First-principles data

In the lab, CaTe (Fm-3m) shows a volume of 31.93 Å³/atom (diffraction). We ran r2SCAN on B3 calcium telluride and found that its cell volume per atom is 44.3 A^3/atom.
We ran r2SCAN+rVV10 on BaCuAs in P63/mmc and found that its cell volume per atom is 24.7 A^3/atom.
As measured, VMoO5 (P4/n) has a volume of 13.30 Å³/atom (diffraction). We ran PBE on VMoO5 in P4/nmm and found that its cell volume per atom is 15.2 A^3/atom.
Experiment gives USi2 (I41/amd) a volume of 18.14 Å³/atom (diffraction). When alpha-uranium disilicide is calculated with r2SCAN, the cell volume per atom is 18.7 A^3/atom.
When UCoSi2 in #63 is calculated with r2SCAN, the cell volume per atom is 16.1 A^3/atom.
As measured, LiBO2 (P21/c) has a volume of 9.26 Å³/atom (diffraction). When tetragonal lithium metaborate is calculated with PBE0, the cell volume per atom is 7.1 A^3/atom.
Experiment gives SiS2 (Ibam) a volume of 24.96 Å³/atom (diffraction). We ran r2SCAN on orthorhombic SiS2 in Ibam and found that its cell volume per atom is 26.6 A^3/atom.
We ran r2SCAN on NaPt2Sb2 in P4/nmm and found that its cell volume per atom is 22.8 A^3/atom.
When La2Be2TiO7 in #15 is calculated with r2SCAN, the cell volume per atom is 11.3 A^3/atom.
We ran HSE06 on Cs2Ni2As2O3(AsO4)2 in #1 and found that its cell volume per atom is 18.7 A^3/atom.
Experimentally, Li7O2Br3 (I4/mmm) has a volume of 14.66 Å³/atom (diffraction). When Li7O2Br3 in Cmmm is calculated with PBE, the cell volume per atom is 15.2 A^3/atom.
We ran r2SCAN+U on Fr7Ni2Cl11 in #12 and found that its cell volume per atom is 37.1 A^3/atom.
When lithium molybdenum selenide in #12 is calculated with r2SCAN, the cell volume per atom is 21.8 A^3/atom.
When LiIn2AlF6 in #225 is calculated with r2SCAN, the cell volume per atom is 13.4 A^3/atom.
When MnCrCl4 in #43 is calculated with r2SCAN, the cell volume per atom is 22.4 A^3/atom.
We ran r2SCAN on NaAl2F7 in #74 and found that its cell volume per atom is 12.1 A^3/atom.